Computed values

Pb3ZnSeTe3 [Amm2] by GFN1-xTB (tight binding) (remark: doubtful: it relaxed to a cell whose proportions differ from the given one's by over 8%; without LO-TO splitting) → highest phonon wavenumber at q = 0 (without LO–TO splitting) 183 cm^-1
Al3As5Ga2 [Cm], pressure: 1 GPa by r2SCAN meta-GGA (remark: without LO-TO splitting) → highest phonon wavenumber at q = 0 (without LO–TO splitting) 377 cm^-1
Cu2HfRh4Zr5 [I4mm], biaxial ε∥ = +1.5%, (110) plane by DFT (PBEsol) (remark: without LO-TO splitting) → highest phonon wavenumber at q = 0 (without LO–TO splitting) 209 cm^-1
PdSiTe [F-43m] by SevenNet-l3i5 (machine-learned potential) (remark: without LO-TO splitting) → highest phonon wavenumber at q = 0 (without LO–TO splitting) 99 cm^-1
Ru2V [Immm] by r2SCAN meta-GGA (remark: without LO-TO splitting) → highest phonon wavenumber at q = 0 (without LO–TO splitting) 237 cm^-1
BaSrZnSb2 [Cmc21] by r2SCAN meta-GGA (remark: without LO-TO splitting) → highest phonon wavenumber at q = 0 (without LO–TO splitting) 159 cm^-1
Br6CaSr2 [R-3m] by r2SCAN+rVV10 (remark: without LO-TO splitting) → highest phonon wavenumber at q = 0 (without LO–TO splitting) 215 cm^-1
AlB2-type B2Zr, sheared by +3% between the [0001] and [1-100] axes by DFT (PBEsol) (remark: without LO-TO splitting) → highest phonon wavenumber at q = 0 (without LO–TO splitting) 786 cm^-1
CdMgPtSb [F-43m] by HSE06 hybrid DFT (remark: without LO-TO splitting) → highest phonon wavenumber at q = 0 (without LO–TO splitting) 185 cm^-1
CdHg2MgSe4 [I-42m], +0.8% uniaxial deformation along [100] by DFT (PBEsol) (remark: without LO-TO splitting) → highest phonon wavenumber at q = 0 (without LO–TO splitting) 270 cm^-1
CdTa2O6 [Imm2], on the lattice of ZnTa2O6 by r2SCAN meta-GGA (remark: without LO-TO splitting) → highest phonon wavenumber at q = 0 (without LO–TO splitting) 986 cm^-1
CrB-type YGe [Cmcm], -3.6% uniaxial strain along [100] by AM05 (remark: without LO-TO splitting) → highest phonon wavenumber at q = 0 (without LO–TO splitting) 217 cm^-1
BiCaIMg [R-3m] by HSE06+D3 (remark: without LO-TO splitting) → highest phonon wavenumber at q = 0 (without LO–TO splitting) 252 cm^-1
VMnGa [I4mm], +1.5% uniaxial strain along [001] by r2SCAN meta-GGA (remark: without LO-TO splitting) → highest phonon wavenumber at q = 0 (without LO–TO splitting) 356 cm^-1
Ag3AuIn2 [Pm] by SevenNet-l3i5 (machine-learned potential) (remark: without LO-TO splitting) → highest phonon wavenumber at q = 0 (without LO–TO splitting) 131 cm^-1
Ni3O8V2 [P-1] by DFT (PBEsol) (remark: without LO-TO splitting) → highest phonon wavenumber at q = 0 (without LO–TO splitting) 893 cm^-1; vs experimental value: Ni3O8V2 (orthorhombic Kagome-staircase, Cmce): highest zone-centre phonon = 885 cm⁻¹ (powder, 300 K, FTIR transmission)
CuLa2Pd [P4/mmm] by PET-OMat-S (machine-learned potential) (remark: without LO-TO splitting) → highest phonon wavenumber at q = 0 (without LO–TO splitting) 109 cm^-1
Cd3HgS3Se [P3m1] by PET-OMAD-S+D3(BJ) (machine-learned potential) (remark: without LO-TO splitting) → highest phonon wavenumber at q = 0 (without LO–TO splitting) 300 cm^-1
As6Ga5In [P31m], -1.5% uniaxial deformation along [11-20] by r2SCAN meta-GGA (remark: without LO-TO splitting) → highest phonon wavenumber at q = 0 (without LO–TO splitting) 274 cm^-1
HfTiAl2 [P4/mmm] by optB88-vdW (remark: without LO-TO splitting) → highest phonon wavenumber at q = 0 (without LO–TO splitting) 295 cm^-1
Ta4Nb3 [P6/mmm], -2.4% biaxial strain in the (0001) plane by MACE-MPA-0 (machine-learned potential) (remark: without LO-TO splitting) → highest phonon wavenumber at q = 0 (without LO–TO splitting) 345 cm^-1
Ga4HgP4Te [R3m], biaxial ε∥ = -1.2%, (0001) plane by PET-OMat-S (machine-learned potential) (remark: without LO-TO splitting) → highest phonon wavenumber at q = 0 (without LO–TO splitting) 362 cm^-1
BiO2Y2 [I4/mmm], biaxial ε∥ = +1.2%, (100) plane by SevenNet-l3i5 (machine-learned potential) (remark: without LO-TO splitting) → highest phonon wavenumber at q = 0 (without LO–TO splitting) 491 cm^-1
Ag2Br6GeSn [R3], -1.5% uniaxial deformation along [0001] by PET-MAD-S 1.6+D3(BJ) (machine-learned potential) (remark: without LO-TO splitting) → highest phonon wavenumber at q = 0 (without LO–TO splitting) 195 cm^-1